Calculated properties

At the r2SCAN+rVV10 level, NbPt3S6Se2 (space group P2/m) (remark: doubtful: it includes the strain energy of another functional's geometry) shows a formation energy per atom of -0.59 eV/atom. According to optB86b-vdW, Na2MnO3 (space group C2/m) (remark: not the ground state; doubtful: it includes the strain energy of another functional's geometry) has a formation energy per atom of -1.90 eV/atom. At the PBEsol level, NiSi3P4 (space group I-42m) (+1.5% biaxial strain parallel to (110), zero out-of-plane strain) shows a ΔE vs. the undeformed cell of 6.294 meV atom⁻¹ and an average in-plane stress (σ_xx + σ_yy)/2 (tensile > 0) of 3.826 GPa. According to r²SCAN, MnAl4O7 (space group C2/c) has a largest local spin magnetic moment μ_spin of 4.560 Bohr magnetons. At the PBEsol level, SnGe5Se6 (space group Pm) (+1% biaxial strain in the (001) plane) shows a ΔE vs. the undeformed cell of 1.847 meV atom⁻¹ and an average in-plane stress (σ_xx + σ_yy)/2 (tensile > 0) of 1.264 GPa. According to MEAM (force field), MnFe2Ni9 (space group P4/mmm) ((001) biaxial strain, ε = +0.5%) has a mean atomic volume of 11.3 Å³ per atom. At the HSEsol level, InAl2AsSb2 (space group Cm) shows a calculated electronic band gap of 1.24 eV. At the PBE level, MnFePtNi (space group Pmmm) (uniaxial strain ε = +0.8% along [100]) shows a magnetic moment of 1.78 μB per atom. At the GW (G0W0@PBE) level, MoSeTe (space group P-6m2) (remark: doubtful) shows a calculated electronic band gap of 0.80 eV. At the LDA level, ZrGeTe4 (space group Cmc2_1) shows a mean atomic volume of 28.4 Å³ per atom. In experiments on it, the volume is 29.04 Å³/atom (150 K, diffraction). At the LDA level, Co2Pd (space group I4/mmm) shows a DOS within ~0.2 eV of E_F of 0.839 states/eV per atom, a Fermi velocity averaged over the Fermi surface of 3.794 10⁵ m/s, an electron spin polarization in an energy window around E_F of -59.83 % and a largest local spin magnetic moment μ_spin of 1.733 Bohr magnetons. At the PBEsol level, NbMnCoAl (space group F-43m) shows a K_0 of 220 GPa. At the PBEsol level, Ti7CN6 (space group R-3m) shows a mean atomic volume of 9.4 Å³ per atom. At the MACE-MPA-0 (machine-learned potential) level, Mn2FeCo3Ni6 (space group Pmm2) shows a K_0 of 183 GPa. According to MACE-MPA-0+D3(BJ) (machine-learned potential), In3GaSe4 (space group P3m1) has a C44 of 8.87 GPa and a ν_H of 0.283. According to r²SCAN, Ag2In (space group P6_3/mmc) has a DOS within ~0.2 eV of E_F of 0.232 states/eV per atom. According to r²SCAN, HfTiO4 (hafnium titanate) (space group P-4m2) (at 6 gigapascals) has a calculated smallest direct gap of 2.887 eV. According to LDA, Ga2AlN3 (space group Imm2) has a mean atomic volume of 10.9 Å³ per atom. At the PBEsol level, Hf2GeSiO8 (space group I-4) (at 6 gigapascals) shows a mean atomic volume of 9.7 Å³ per atom. According to PET-MAD-S 1.6 (machine-learned potential), HfSiC2 (space group Cm) (-3% biaxial strain parallel to (001), zero out-of-plane strain) has a ΔE vs. the undeformed cell of 35.43 meV atom⁻¹ and an average in-plane stress (σ_xx + σ_yy)/2 (tensile > 0) of -16.88 GPa. At the r²SCAN level, CaB2PtO6 (space group R-3) (remark: doubtful: it includes the strain energy of another functional's geometry) shows a formation energy per atom of -2.21 eV/atom. According to GFN1-xTB (tight binding), NbMoS3Se (space group P3m1) (+2.4% biaxial strain in the (10-10) plane, other dimensions held) has a DOS within ~0.2 eV of E_F of 0.788 states/eV per atom, a ΔE vs. the undeformed cell of 7.094 meV atom⁻¹ and an average in-plane stress (σ_xx + σ_yy)/2 (tensile > 0) of 2.497 GPa. According to CHGNet 0.3.0 (machine-learned potential), Ru3Ir (space group Imm2) ((100) biaxial strain, ε = -0.8%) has a ΔE vs. the undeformed cell of 1.632 meV atom⁻¹ and an average in-plane stress (σ_xx + σ_yy)/2 (tensile > 0) of -2.376 GPa. According to PBEsol, InAl2Sb3 (space group I-4m2) has a G_H of 25.83 GPa, a Young's modulus (Voigt–Reuss–Hill average) of 66.12 GPa, a C11 of 89.77 GPa, a C12 of 22.71 GPa and a C13 of 38.18 GPa. According to PBEsol+D3, Ga8TeSe7 (space group P3m1) (-1.6% biaxial strain in the (0001) plane) has a hole effective mass (harmonic mean over directions) of 0.261 m₀. According to PBE, LiMnNbO4 (space group P4_322) has a magnetic moment of 0.71 μB per atom. According to SevenNet-l3i5 (machine-learned potential), Ag3Bi2SbO6 (space group P-3m1) (remark: without LO-TO splitting) has an ω_max(Γ) of 362 1/cm. According to PET-OMat-S (machine-learned potential), alpha-sodium metaaluminate (space group R-3m) has a mean atomic volume of 9.8 Å³ per atom. At the MACE-MPA-0 (machine-learned potential) level, LaIrGe3 (space group I4mm) ((001) biaxial strain, ε = -1%) shows a mean atomic volume of 20.1 Å³ per atom. According to PBEsol, calcite-type strontium carbonate (space group R-3c) (uniaxial strain ε = -1.5% along [1-100]) has an average electron effective mass of 0.73 m₀. According to PBEsol, ScNbO4 (scandium niobate) (space group P-4m2) (remark: doubtful) has an average electron effective mass of 0.60 m₀. At the PBEsol level, Mg3Se2Te (space group P6_3mc) shows an average electron effective mass of 0.19 m₀.